monoclinic Ca2LaPO6 (P21/c) was studied in r2SCAN, where its ΔHf equals -3.0 eV atom⁻¹.

KTmO2 (R-3m) was studied in PBEsol, where its density ρ equals 6.526 g/cm³, its average nearest-neighbor distance ⟨dNN⟩ equals 2.385 Å, its a equals 3.398 Å, its lattice constant c equals 18.33 Å and its ⟨dNN⟩ (K site, 6-fold coordination) equals 2.749 Å.

Within PBEsol, monoclinic HfTi2PdNi3P4 (Pm) (+2% isotropic strain within the (001) plane) is found to have a volume of 14 Å³ per atom.

Within SevenNet-0 (machine-learned potential), tetragonal Heusler MnRh2Sb (remark: doubtful: it relaxed to a cell whose proportions differ from the given one's by over 8%) is found to have a lowest ω_opt(Γ) (< 0 if imaginary) of 71.35 cm⁻¹.

rhombohedral Hf4Mo3 (R-3m) was studied in SevenNet-0 (machine-learned potential), where its volume equals 19 Å³ per atom.

Within r2SCAN, hexagonal InGaTe3 (P63/mmc) is found to have a ΔHf of -0.2 eV atom⁻¹.

Within PET-OMAD-S (machine-learned potential), monoclinic Si5Ge6C (Pm) is found to have a volume of 19 Å³ per atom.

Mg2ZrSnN4 (P2/m) was studied in r2SCANh, where its calculated minimum vertical band gap equals 2.772 eV.

hexagonal Sr2FeCuP2 (P-6m2) was studied in HSE06 (remark: not the ground state), where its density of states within about 0.2 eV of the Fermi energy equals 0.279 states/eV per atom, its spin polarisation in the vicinity of the Fermi level equals -18.46 % and its largest local spin magnetic moment μ_spin equals 3.129 μ_B.

Within SevenNet-0 (machine-learned potential), cubic Sn3Bi4 (P-43m) (under an applied pressure of 2 GPa) is found to have a volume of 37 Å³ per atom.

PrAuO3 (R-3c) was studied in PBEsol, where its ΔHf equals -1.6 eV atom⁻¹.

Within r2SCAN, orthorhombic TbPtC2 (Amm2) (uniaxial ε_[100] = +2%, ε⊥ = 0) (remark: doubtful: the cells may be in different spin or electronic states, so their differences needn't come from the stated change) is found to have a magnetic moment per atom of 1.5 μB per atom.

Within mBEEF, Pb3Ge5 (R3m) (on the lattice of Sn3Ge5) is found to have a density of states within about 0.2 eV of the Fermi energy of 0.193 states/eV per atom.

orthorhombic Ti2SSe3 (Pmm2) was studied in r2SCAN+rVV10 (remark: doubtful: it includes the strain energy of another functional's geometry), where its ΔHf equals -1.2 eV atom⁻¹.

Within MACE-MPA-0 (machine-learned potential), tetragonal MgCoC4N4Se4 (I-4) (remark: without LO-TO splitting) is found to have a top zone-centre optical mode of 2136 cm⁻¹.

AuBi2F8 (C2/m) was studied in PBEsol (remark: doubtful), where its ⟨dNN⟩ (Au site, 4-fold coordination) equals 2.164 Å.

CaIrO3-type MgSiO3 (-1% isotropic strain within the (001) plane) was studied in HSE06, where its longest center-to-vertex distance in the Si coordination polyhedron equals 1.791 Å and its strain along the (001) plane normal equals 0.396 %.

SnGe2C4Si (Aem2) was studied in AM05, where its calculated bandgap energy equals 1.3 eV.

Within DSH, monoclinic Cd3Zn2Te5 (Cm) is found to have a calculated minimum vertical band gap of 1.904 eV. As measured, Zn0.40Cd0.60Te (alloy, F-43m) has a band gap of 1.84 eV (film, 4.5 K, exciton photoluminescence plus binding energy).

Within PBEsol, La2InTe (R-3m) is found to have a volume of 33 Å³ per atom.

Within EAM (force field), AgCu2Al (Pm) (+1.2% uniaxial strain along [010]) is found to have a volume of 15 Å³ per atom.

hexagonal YFe3Ni2 (P6/mmm) was studied in PBEsol, where its ΔHf equals -0.1 eV atom⁻¹.

BeHgZn2Se4 (R3m) was studied in PET-OMAD-S (machine-learned potential), where its lowest ω_opt(Γ) (< 0 if imaginary) equals 17.39 cm⁻¹.

Within LDA, trigonal Nb3TeS5 (P31m) (constrained to the Zr3TeS5 lattice) is found to have a density of states within about 0.2 eV of the Fermi energy of 0.865 states/eV per atom.